Q: What does DFT-PBEsol give for CaPb2Te3 (space group Immm) (remark: doubtful: it relaxed to a cell whose proportions differ from the given one's by over 8%)?
A: The mean high-frequency relative permittivity is 16.72 and the long-wavelength refractive index n∞ averaged over polarisation directions is 4.089.

Task: estimate the r2SCAN+D3(BJ)-ATM result for NaBa₂TaO₅ (space group Immm, no. 71) (remark: doubtful: it includes the strain energy of another functional's geometry).
Answer: E_f -2.86 eV atom⁻¹

Q: What does DFT-PBEsol give for ZrAgGa (space group Amm2, no. 38) (remark: doubtful: it relaxed to a cell whose proportions differ from the given one's by over 8%)?
A: The V/N is 17.8 Å^3/atom.

Q: What does hybrid DFT (HSE06) give for AlInGa₂N₃As (space group Cm, no. 8)?
A: The theoretical minimum vertical band gap is 0.970 eV.

Q: What does PET-OMat-S (machine-learned potential) give for LaPrSc2Pt4Zn2 (space group C222)?
A: The E_f is -0.99 eV atom⁻¹.

Task: estimate the PET-OMat-S (machine-learned potential) result for CuBS2 (space group I-42d).
Answer: V/N 14.2 Å^3/atom

Q: What does rev-vdW-DF2 give for BiSnSbTe₄ (space group R3m, no. 160)?
A: The V/N is 33.3 Å^3/atom.

Q: What does DFT (r2SCAN) give for In₂Ga₂AsSbP₂ (space group Pm, no. 6) (pressure: 0.5 GPa)?
A: The theoretical band-gap energy is 0.37 eV.

Q: What does rVV10 give for BiInSb₂S₆ (space group Cm, no. 8)?
A: The theoretical minimum vertical band gap is 0.865 eV.

Q: What does SevenNet-l3i5+D3(BJ) (machine-learned potential) give for alpha-diarsenic tritelluride (under uniaxial strain of -1.5% in the [001] direction) (remark: without LO-TO splitting)?
A: The highest phonon wavenumber at q = 0 (without LO–TO splitting) is 185 cm^-1.
In the lab, unstrained As2Te3 (alpha, monoclinic, C2/m) shows a highest zone-centre phonon of 200 cm⁻¹ (powder, 300 K, Raman spectroscopy).

Q: What does DFT-PBEsol give for Ge6S2Te3Se (space group Cm) (remark: doubtful)?
A: The mh* (harmonic average over directions) is 0.092 m0.

Task: estimate the DFT-PBEsol result for SrPt2Ga3 (space group P6/mmm).
Answer: incompressibility 108 GPa